First-principles data

Compound & Space group & Case & expt. & Theory & Remark & Result \\
\hline
TaWB2 & R-3m & - & - & rSCAN & - & electronic density of states near the Fermi level (within about 0.2 eV) 0.339 states/eV per atom; avg. Fermi velocity vF 5.231 10⁵ m/s \\
Ni4GeSi & P-6m2 & at a pressure of 6 GPa & - & DFT (r2SCAN) & - & electronic density of states near the Fermi level (within about 0.2 eV) 0.558 states/eV per atom \\
Au3Ag2 & P4/mmm & - & - & PBEsol+SOC & - & electronic density of states near the Fermi level (within about 0.2 eV) 0.275 states/eV per atom \\
A15 trichromium silicide & - & - & - & DFT (PBEsol) & - & electronic density of states near the Fermi level (within about 0.2 eV) 0.715 states/eV per atom \\
Hf3TiN4 & R-3m & +2.4% equibiaxial strain in (10-10) & - & SCAN & - & electronic density of states near the Fermi level (within about 0.2 eV) 0.333 states/eV per atom \\
aluminum & - & - & shear modulus = 24.5 GPa, Young's modulus = 71 GPa (in tension), C11 = 112 GPa (single crystal, 293 K), C12 = 62 GPa (fcc, single crystal, 298 K) & DFT-LDA & - & electronic density of states near the Fermi level (within about 0.2 eV) 0.384 states/eV per atom; avg. Fermi velocity vF 14.91 10⁵ m/s; VRH shear modulus G 34.40 GPa; Hill Young's modulus EH 90.87 GPa; single-crystal elastic constant C11 123.9 GPa; single-crystal elastic constant C12 64.66 GPa \\
HfTiCN & P3m1 & on the lattice of HfZrCN & - & PW91 & - & electronic density of states near the Fermi level (within about 0.2 eV) 0.437 states/eV per atom; avg. Fermi velocity vF 3.653 10⁵ m/s \\
Hf2TiMoC4 & C2/m & -1.5% uniaxial strain along [010] & - & DFT (PBEsol) & - & electronic density of states near the Fermi level (within about 0.2 eV) 0.343 states/eV per atom; E_strained − E_unstrained 3.950 meV/atom; σ_uniaxial (tensile > 0) -7.320 GPa \\
Ru2NbCN2 & Pm & - & - & DFT (r2SCAN) & - & electronic density of states near the Fermi level (within about 0.2 eV) 0.659 states/eV per atom \\
SrTaP2Cl & Ima2 & +2.4% biaxial strain in the (001) plane & - & DFT (PBEsol) & doubtful & electronic density of states near the Fermi level (within about 0.2 eV) 0.120 states/eV per atom \\
TaWCN & Pmm2 & -1.5% uniaxial strain along [001] & - & WC & - & electronic density of states near the Fermi level (within about 0.2 eV) 0.086 states/eV per atom \\
InMnF4 & P-43m & - & - & DFT (PBE) & not the ground state & electronic density of states near the Fermi level (within about 0.2 eV) 0.193 states/eV per atom; spin polarization near EF -50.06 %; largest atomic spin magnetic moment 4.261 μ_B \\
hcp cobalt & P6_3/mmc & - & ordered moment = 1.71 μB (powder, for Co) & AM05 & - & electronic density of states near the Fermi level (within about 0.2 eV) 0.854 states/eV per atom; spin polarization near EF -62.13 %; largest atomic spin magnetic moment 1.575 μ_B \\
Rb2WBr6 & Fm-3m & - & - & WC+SOC & - & electronic density of states near the Fermi level (within about 0.2 eV) 1.017 states/eV per atom \\
ZrSiCSn & Pmm2 & - & - & DFT (PBE) & - & electronic density of states near the Fermi level (within about 0.2 eV) 0.695 states/eV per atom; avg. Fermi velocity vF 3.360 10⁵ m/s \\
tin ditelluride & P6_3mc & - & - & RPBE+D3 & - & electronic density of states near the Fermi level (within about 0.2 eV) 0.498 states/eV per atom \\